Calculated properties

PBEsol run on Mg6NiPtPd4 [I4/mmm], +1.6% uniaxial strain along [001] finished: V/N = 15 Å3/atom
PBEsol run on hexagonal Ni₂Ge (dinickel germanide) [P6₃/mmc] finished: V/N = 11 Å3/atom
LDA run on orthorhombic Zr₃Ru₆Sn₂Ge [Immm] finished: V/N = 16 Å3/atom
SevenNet-0 (machine-learned potential) run on Si3GeO8 [Pmmm] finished: V/N = 8 Å3/atom
B3PW91 run on monoclinic Al₂B₂AsP₃ [Pm] finished: V/N = 16 Å3/atom
PBEsol run on InBPSb [R3m], -1.5% uniaxial strain along [0001] finished: V/N = 21 Å3/atom
r2SCAN run on hexagonal LaIrZn [P6̄m2] finished: V/N = 22 Å3/atom
rVV10 run on RhAg [Pm-3m] finished: V/N = 17 Å3/atom
r2SCAN run on Lu3Si2N3O4 [I-4m2] finished: V/N = 10 Å3/atom
SOGGA run on tetragonal Ru₂Ni₄AlGe₅ [I4/mmm] finished: V/N = 13 Å3/atom
optB88-vdW run on orthorhombic Ga₂AlB₂N₅ [Imm2] finished: V/N = 9 Å3/atom
r2SCAN run on cubic perovskite potassium tantalate, +0.5% [110] uniaxial strain finished: V/N = 13 Å3/atom [experimental value: unstrained KTaO3 (Pm-3m): volume 12.69 Å³/atom (298 K, diffraction)]